DFT results

mercury titanate (C2/m) was studied in r²SCAN, where its modulus of rigidity (G) equals 39 GPa and its Young's modulus equals 107 GPa.
magnesium arsenide (Ia-3) was studied in r2SCAN+rVV10, where its atomic volume equals 23.4 Å3/atom. In experiments on it, the volume is 23.43 Å³/atom (diffraction).
the mercury gallium oxide HgGa2O4 (Fd-3m) was studied in HSEsol, where its atomic volume equals 11.4 Å3/atom.
Within r2SCAN+rVV10, Zn5Se4F2 (I41/amd) is found to have an area-averaged γ of the equilibrium crystal shape (ECS) of 0.69 J/m^2, a largest {hkl} Wulff area fraction of 50 %, a Wulff shape flatness of 1, an elongation of the Wulff shape of 1.36, a Wadell sphericity of the Wulff polyhedron of 0.87 and a formation energy of a 5 nm nanoparticle of -1.169 eV per atom.
Within r²SCAN, the (010) surface of BaBeO2 (Cmce) is found to have an IP of 4.61 eV.
The (11-22) face of barium bismuth oxide BaBi2O6 (P-31m) was studied in r²SCAN, where its E_surf equals 0.78 J/m^2.
Al2 Cu1 N4 P1 (Pmn2_1) was studied in r2SCAN+rVV10, where its ΔHf equals -1.05 eV per atom.
Within r²SCAN, barium oxide (P6_3/mmc) is found to have a modulus of rigidity (G) of 30 GPa and a Young's modulus of 80 GPa. Measurements on BaO (Fm-3m) find a shear modulus of 36.7 GPa.
Within r²SCAN, the barium aluminum tin oxide Ba5Al12SnO24 (P3) is found to have an atomic volume of 14.9 Å3/atom.
Rb2Bi2Hf3S10 (P42/m) was studied in HSE, where its calculated minimum direct band gap equals 2.22 eV.
an intermetallic AgAu3Bi2(10-17) slab (R-3m) was studied in r2SCAN+rVV10, where its E_surf equals 0.94 J/m^2.
B2 O7 Si2 (P2_1/c) was studied in r²SCAN, where its incompressibility equals 277 GPa.
the zirconium rhodium germanide ZrRh3Ge2 (P6_3/mmc) was studied in r²SCAN, where its net spin moment equals 0.00 μB/atom.
CoNi2OsRhIr2Pt3 (P4mm) was studied in GGA-PBEsol, where its density equals 18.03 g/cc, its energy above the lowest-energy combination of other phases equals 18 meV per atom and its electronic density of states at the Fermi level N(EF) equals 1.25 per eV per atom.
Within r²SCAN, BeCN2 (Pbcm) is found to have a net spin moment of 0.00 μB/atom.
cubic perovskite BaMoO3 (Pm-3m) was studied in r²SCAN, where its net spin moment equals 0.00 μB/atom.